| formula | symmetry | case | theory | remark | ΔE_f [eV atom⁻¹] | expt. |
|---|---|---|---|---|---|---|
| In2AlP2As | I-4m2 | - | PBE | - | -0.35 | - |
| Cd2HgSTe2 | P3m1 | - | PBEsol | - | -0.33 | - |
| rhombohedral CdAl | No. 166 | - | PBE | doubtful: it includes the strain energy of another functional's geometry | 0.14 | - |
| rhombohedral SrMgI₄ | No. 166 | - | LDA | doubtful: it includes the strain energy of another functional's geometry | -1.51 | - |
| rhombohedral cesium germanium triiodide | - | - | r2SCAN | - | -1.08 | - |
| monoclinic Ga₄PAsSb₂ | No. 8 | - | MACE-MPA-0 (machine-learned potential) | - | -0.25 | - |
| tetragonal SrZrS₂F₂ | No. 99 | - | PBEsol | - | -2.58 | - |
| rutile iridium oxide | - | - | PBEsol | - | -0.88 | formation enthalpy = -243 kJ/mol (298 K, Barin thermochemical tables) |
| trigonal AsAlNSb | No. 156 | - | PET-OMAD-S (machine-learned potential) | - | 0.41 | - |
| hexagonal B₂NP | No. 187 | - | LDA | - | 0.06 | - |
| monoclinic hafnia | - | - | r2SCAN | doubtful: it includes the strain energy of another functional's geometry | -3.80 | formation enthalpy = -1113 kJ/mol (monoclinic, 298 K) |
| TlLi3H8N4 | I-4 | - | PET-OMAD-S (machine-learned potential) | - | -0.43 | - |
| rhombohedral ScBN₂ | No. 160 | - | PBEsol | - | -0.77 | - |
| cubic BaSrHfPbO₆ | No. 216 | - | PBEsol | - | -2.60 | - |
| hexagonal MoVSe₄ | No. 187 | - | r2SCAN | doubtful: it includes the strain energy of another functional's geometry | -0.80 | - |
| rhombohedral Sn₄GeSi₃ | No. 160 | - | PBE | doubtful: it includes the strain energy of another functional's geometry | 0.21 | - |
| hexagonal LiCuSb | No. 186 | - | PW91 | - | -0.29 | - |
| orthorhombic W₃Mo₅N₈ | No. 25 | Pmm2 site ordering, fraction of unlike pairs = 56% | PBEsol | doubtful: it includes the strain energy of another functional's geometry | -0.56 | - |
| orthorhombic TiPtAl₂ | No. 31 | - | PBE | doubtful: it includes the strain energy of another functional's geometry | -0.68 | - |
| hexagonal VTaSe₄ | No. 187 | in the ferromagnetic phase | r2SCAN | doubtful: it includes the strain energy of another functional's geometry | -0.87 | - |
| monoclinic NiRu₃Al₃ | No. 8 | - | PBE | - | -0.43 | - |
| CSi3 | P-4m2 | - | PET-OMat-S (machine-learned potential) | - | 0.23 | - |
| trigonal InBNP | No. 156 | - | r2SCAN | - | -0.26 | - |
| rhombohedral SnSi₄C₃Ge₂ | No. 160 | - | TPSS | doubtful: it includes the strain energy of another functional's geometry | 0.04 | - |